compound  space group  case  theory  remark  result  lab value
ScNbO4  P-4m2  at 10 GPa  DFT-PBEsol  -  V/N 10 Å^3/atom  -
tetragonal SrTiO3  I4/mcm  -  DFT-PBE  doubtful  lowest q = 0 optical phonon frequency ν_opt (minus sign if imaginary) -141.3 cm^-1  -
MoRe2Te8W  Pm  under 3 GPa pressure  PBE+D3(BJ)  -  density of states N(E) averaged over approximately EF ± 0.4 eV 0.410 states/eV per atom  -
AgTi  P-6m2  under 7.5 GPa pressure  EAM (force field)  -  V/N 17 Å^3/atom  AgTi (P4/mmm) at ambient pressure: volume 17.17 Å³/atom (diffraction)
Mo2NbW  Cmm2  uniaxial strain ∥ [100]: +3%, transverse dimensions constant  DFT (r2SCAN)  -  computed band gap 0.0 eV  -
Al2CNTi4  P-3m1  under 5 GPa pressure  DFT-PBEsol  -  Fermi-level density of states 0.478 states/eV per atom  -
Na2O3Zn2  P43212  -  DFT-PBEsol  -  CBM effective mass 0.24 m0  -
lutetium orthotantalate (LuTaO4)  P-4m2  under 5 GPa pressure  PET-OMAD-S+D3(BJ) (machine-learned potential)  without LO-TO splitting  ω_max(Γ) 676 cm^-1  -
Hf2S3Se  P3m1  -  PBE+D3(BJ)  doubtful  density of states N(E) averaged over approximately EF ± 0.2 eV 0.114 states/eV per atom  -
LiMg6MnO8  P4/mmm  (100)-plane biaxial strain: +2%  DFT-PBEsol  -  density of states N(E) averaged over approximately EF ± 0.4 eV 0.045 states/eV per atom; highest spin moment of any atom 3.192 μ_B; total energy per atom referenced to zero strain 6.571 meV atom⁻¹; average in-plane stress (σxx + σyy)/2 (tensile > 0) 5.409 GPa  -
ZrSe2  -  sheet  DFT-PBE  -  average two-dimensional elastic modulus E2D 61.65 N/m  -
sc arsenic  -  -  DFT-PBE  -  V/N 20 Å^3/atom  As (R-3m): volume 21.53 Å³/atom (diffraction)
Cu7Ni  Fm-3m  (001)-plane biaxial strain: -0.8%  DFT-PBEsol  -  V/N 11 Å^3/atom  -
Bi2ClLuO4  P4/mmm  (001)-plane biaxial strain: -1%  TASK  -  computed band gap 2.6 eV  -
CuSScTe  Pmm2  uniaxial strain ∥ [001]: -3%, transverse dimensions constant  PET-OMat-S (machine-learned potential)  without LO-TO splitting  ω_max(Γ) 385 cm^-1  -
barium metastannate (BaSnO3)  Pm-3m  under 8 GPa pressure  AM05  -  lowest q = 0 optical phonon frequency ν_opt (minus sign if imaginary) 138.4 cm^-1  -
galena (lead monosulfide)  Fm-3m  -  DFT-PBE  -  V/N 27 Å^3/atom  volume 26.15 Å³/atom (diffraction)
silicon(IV) oxide (SiO2)  C2221  uniaxial [001] strain of +3%  WC  doubtful: this method may have relaxed the cell to another structure than the given one  total energy per atom referenced to zero strain 1.721 meV atom⁻¹; uniaxial stress (+ tensile, − compressive) 2.098 GPa  -
BaO6PbTi2  Pmm2  (100)-plane biaxial strain: -1.5%  MACE-MPA-0 (machine-learned potential)  -  total energy per atom referenced to zero strain 2.288 meV atom⁻¹; average in-plane stress (σxx + σyy)/2 (tensile > 0) -1.819 GPa  -
CdSeTeZn  Pm  (001)-plane biaxial strain: -1%  DFT-PBE  -  hole effective mass (harmonic mean over directions) 0.189 m0; total energy per atom referenced to zero strain 1.532 meV atom⁻¹; average in-plane stress (σxx + σyy)/2 (tensile > 0) -0.731 GPa  -
CaCo2O12Si4  C2  -  DFT (LDA)  -  density of states N(E) averaged over approximately EF ± 0.4 eV 0.341 states/eV per atom; spin polarisation of the electronic states near the Fermi level -57.16 %; highest spin moment of any atom 2.860 μ_B  -
CGe4Pb2Si3  R3m  in the unit cell of Sn2Si3CGe4  DFT-PBEsol  doubtful  density of states N(E) averaged over approximately EF ± 0.2 eV 0.220 states/eV per atom  -
Sb3ScSeTe2  R3m  -3% (10-10) biaxial strain, out-of-plane dimension fixed  PET-OMat-S (machine-learned potential)  -  total energy per atom referenced to zero strain 17.90 meV atom⁻¹; average in-plane stress (σxx + σyy)/2 (tensile > 0) -3.629 GPa  -
NiPdSi2  Pmc21  -  DFT-PBEsol  -  V/N 13 Å^3/atom  -